Crystal; Symmetry; System; Method; Result; experiment
BeZnTe2; P-4m2; -; r²SCAN; "unit-cell edge length a 4.152 Å; c 5.926 Å; mass density 5.357 g/cc; average nearest-neighbor distance 2.518 Å; min. Te–1NN distance 2.483 Å; first-shell Te bond distance (max.) 2.622 Å"; -
cubic inverse perovskite Ca3GeO; -; -; HSE; "unit-cell edge length a 4.717 Å; mass density 3.305 g/cc; average nearest-neighbor distance 2.554 Å; average distance from Ge to its 12 nearest neighbors 3.335 Å"; a = 4.728 Å (diffraction)
BaLaCuO4; I4mm; +1% biaxial strain in the (001) plane; r²SCAN; "unit-cell edge length a 3.949 Å; c 12.68 Å; mass density 6.784 g/cc; average nearest-neighbor distance 2.153 Å; min. Cu–1NN distance 1.977 Å; perpendicular strain ε⊥ along the (001) normal -1.234 %"; -
HfAuCu4; F-43m; at 8 GPa; r²SCAN; "unit-cell edge length a 6.793 Å; mass density 13.34 g/cc; average nearest-neighbor distance 2.537 Å; min. Hf–1NN distance 2.817 Å; first-shell Hf bond distance (max.) 2.942 Å; dilatation ΔV/V -4.098 %"; -
MgBeSe2; I-42d; -; r²SCAN; "unit-cell edge length a 5.645 Å; c 10.71 Å; mass density 3.722 g/cc; average nearest-neighbor distance 2.336 Å; average distance from Mg to its 4 nearest neighbors 2.565 Å"; -
B4PAs2Sb; R3m; +1% biaxial strain in the (11-20) plane; HSE; "unit-cell edge length a 3.438 Å; c 33.88 Å; mass density 4.999 g/cc; average nearest-neighbor distance 2.059 Å; min. P–1NN distance 1.941 Å; first-shell P bond distance (max.) 2.087 Å"; -
SrAl2O4; C2; -; GGA-PBEsol; "unit-cell edge length a 8.968 Å; lattice parameter b 5.065 Å; c 8.470 Å; mass density 3.557 g/cc; average nearest-neighbor distance 1.860 Å; β (conventional cell) 93.77 deg"; -
HfRu3B; Pm-3m; -; r²SCAN; "unit-cell edge length a 4.091 Å; mass density 11.95 g/cc; average nearest-neighbor distance 2.215 Å"; -